- CoPd, (001)-cut slab, about 9 Å thick ({311} on the underlying cubic axes), with Ir for the outermost Pd: DFT-PBE computed electronic band gap 0.00 eV
- ScInO3 [R3c]: B3LYP computed electronic band gap 4.52 eV
- AgCrSe2 (11-20) surface [R3m], 7.5 Å film: DFT-PBEsol computed electronic band gap 0.00 eV [measured: bulk AgCrSe2 (ordered layered phase, R3m): band gap 0.5 eV (single crystal, optical conductivity from reflectivity)]
- CuPt-ordered InP0.5As0.5 (11-20) surface, 8.5 Å film: DFT-HSE06 computed electronic band gap 1.77 eV
- Ba2F2ICl [P4mm]: r2SCAN+D4 computed electronic band gap 4.95 eV
- Sn2ZnO3 [P21/m]: PBE+D3(BJ) computed electronic band gap 0.74 eV
- FeS2, (001)-cut slab, about 8 Å thick, with Se for the outermost S: DFT-PBEsol computed electronic band gap 0.35 eV
- TaMnIrAl (110) surface [F-43m], 4.3 Å film: DFT (LDA) (remark: doubtful) computed electronic band gap 0.00 eV
- Ga2AlSb3 [Imm2]: HSE06@PBE computed electronic band gap 0.79 eV
- Ca3Au (100) surface [Pnma], 7.8 Å film: DFT-PBE computed electronic band gap 0.00 eV
- Li3AgPCl [R3m]: HSE06@PBE computed electronic band gap 2.93 eV
- InGaAlAs3, (10-10)-cut slab, about 7 Å thick (on the ordered crystal's own axes), with P for the outermost As: HSE03 computed electronic band gap 1.76 eV
- hexagonal Ag2O [P-3m1]: DFT-r2SCAN computed electronic band gap 0.00 eV [measured: Ag2O (Pn-3m): band gap 1.2 eV (approximate value)]
- TiO2-B: DFT-PBEsol computed electronic band gap 2.77 eV [measured: band gap 3.0 eV (TiO2 (B), n-type)]
- MoN (110) surface [I4/mmm], 6.0 Å film: DFT-PBEsol computed electronic band gap 0.00 eV [measured: bulk MoN (hexagonal, ordered, P63mc): band gap 0 eV (a metal, no gap)]
- ordered Ge0.4Si0.6 (001) surface [C2/m], 10.6 Å film, hydrogen-capped: DFT (LDA) computed electronic band gap 1.24 eV
- Cd2V2O7 [C2/m]: r2SCANh computed electronic band gap 3.61 eV
- ordered K2NaAlAs0.5P1.5 [Cm]: DFT-PBE computed electronic band gap 1.37 eV
- wurtzite GaSb (10-10) surface [P63mc], 3.8 Å film: DFT-PBE computed electronic band gap 1.16 eV [measured: GaSb (P63mc): band gap 0.84 eV (nanostructure, monochromated valence EELS onset)]
- ordered TlCl0.5Br0.5 (11-20) surface [R-3m], 6.8 Å film: DFT (LDA) computed electronic band gap 1.62 eV
- orthorhombic ZnSiN2 (100) surface, 7.9 Å film: HSE06@PBE computed electronic band gap 3.45 eV
- BiTeI [P3m1]: HSEsol computed electronic band gap 1.52 eV [measured: band gap 0.38 eV (trigonal layered ambient-pressure phase)]
- ordered Sb2S1.5Te1.5 [C2/m]: DFT-HSE06 (remark: doubtful: the step to a band edge, which was taken from another method's bands, may not hold here) computed electronic band gap 0.00 eV
- LaBr2Cl [Pm]: DFT-PBE computed electronic band gap 3.16 eV